When CsCl-type CuZr is calculated with r2SCAN meta-GGA, the formation energy from the elements is -0.09 eV/atom.
When hexagonal Sn2Se in P63/mmc is calculated with PET-MAD-S 1.6 (machine-learned potential), the formation energy from the elements is 0.02 eV/atom.
When orthorhombic V2RhPt in Cmmm is calculated with TPSS (remark: doubtful: it includes the strain energy of another functional's geometry), the formation energy from the elements is -0.47 eV/atom.
We ran r2SCAN meta-GGA on tetragonal Nb3Pd4 in I4/mmm and found that its formation energy from the elements is -0.34 eV/atom.
When Co3Pd in Imm2 is calculated with r2SCAN meta-GGA (remark: doubtful: it includes the strain energy of another functional's geometry), the formation energy from the elements is 0.07 eV/atom.
When tetragonal BaPbTa2Se6 in P4/mmm is calculated with r²SCAN+rVV10, the formation energy from the elements is -0.91 eV/atom.
We ran MACE-MPA-0 (machine-learned potential) on cubic YOH in F-43m and found that its formation energy from the elements is -2.41 eV/atom.
We ran DFT-LDA on InAl7N2P6 in Pmm2 (remark: doubtful: it includes the strain energy of another functional's geometry) and found that its formation energy from the elements is -0.60 eV/atom.
When Nb2Pd4InGa in Pmmm is calculated with HSE06 hybrid DFT, the formation energy from the elements is -0.51 eV/atom.
We ran r2SCAN meta-GGA on tetragonal V5Ru4Co in P4/mmm and found that its formation energy from the elements is -0.29 eV/atom.
As measured, VCo2Ga (Fm-3m) has a formation enthalpy of -113.6 kJ/mol (powder, 298 K, high-temperature direct synthesis calorimetry). When cubic VCo2Ga in Fm-3m is calculated with r2SCAN meta-GGA, the formation energy from the elements is -0.33 eV/atom.
When monoclinic MgSbTe2I in C2/m is calculated with PET-OMAD-S (machine-learned potential), the formation energy from the elements is -0.56 eV/atom.
When orthorhombic Co2B in Pnma is calculated with SevenNet-l3i5 (machine-learned potential) (remark: doubtful: it relaxed to a cell whose proportions differ from the given one's by over 8%), the formation energy from the elements is -0.25 eV/atom.
When monoclinic TlTiSe2 in C2/c is calculated with DFT (PBEsol), the formation energy from the elements is -0.72 eV/atom.
We ran HSE06+D3(BJ) on monoclinic C21H12OSe2 in P2/c and found that its formation energy from the elements is 0.06 eV/atom.
We ran DFT (PBEsol) on tetragonal Ir3NiSi2 in I-42d and found that its formation energy from the elements is -0.49 eV/atom.
When stillwellite-type SrBPO5 in P3221 is calculated with DFT (PBEsol), the formation energy from the elements is -2.74 eV/atom.
When HgAg4 in Immm is calculated with SevenNet-l3i5 (machine-learned potential), the formation energy from the elements is 0.02 eV/atom.
We ran OFR2 on monoclinic BaMoW2Se3 in P21/m (remark: doubtful: it includes the strain energy of another functional's geometry) and found that its formation energy from the elements is -0.76 eV/atom.
When monoclinic C18H10Cl2Bi2 in P21/c is calculated with r²SCAN+D3(BJ), the formation energy from the elements is 0.10 eV/atom.
We ran HSE06 hybrid DFT on triclinic AlGaSSe2 in P1 and found that its formation energy from the elements is -0.87 eV/atom.
We ran DFT (PBEsol) on Ti4CrMoCo2 in P4/mmm and found that its formation energy from the elements is -0.24 eV/atom.
When cubic Y2Zr6SO in Fm-3m is calculated with SevenNet-0 (machine-learned potential), the formation energy from the elements is -0.70 eV/atom.
When rhombohedral PbBi2HfO6 in R3 is calculated with DFT (PBEsol), the formation energy from the elements is -1.90 eV/atom.
Experiment gives PdF2 (phase not stated) a formation enthalpy of -112 kcal/mol (298 K). When PdF2 in Fm-3m is calculated with PET-MAD-S 1.6 (machine-learned potential), the formation energy from the elements is -1.01 eV/atom.
When orthorhombic Zr2Ti2Zn in Cmmm is calculated with optB88-vdW (remark: doubtful: it includes the strain energy of another functional's geometry), the formation energy from the elements is -0.05 eV/atom.
We ran rev-vdW-DF2 on AlAsSe in P21/m and found that its formation energy from the elements is -0.52 eV/atom.
When monoclinic La4CuPdSn8 in Cm is calculated with DFT (PBEsol), the formation energy from the elements is -0.73 eV/atom.
We ran DFT (PBEsol) on Mn2Co2PtNi3 in C2/m (remark: not the ground state) and found that its formation energy from the elements is -0.02 eV/atom.
When HgMg3S4 in R3m is calculated with AM05 (remark: doubtful: it includes the strain energy of another functional's geometry), the formation energy from the elements is -1.04 eV/atom.
When W2Co3PtNi2 in Pmm2 is calculated with HSE06 hybrid DFT, the formation energy from the elements is 0.36 eV/atom.
When trigonal Li2CeN2 in P-3m1 is calculated with RPA@r²SCAN, the formation energy from the elements is -1.06 eV/atom.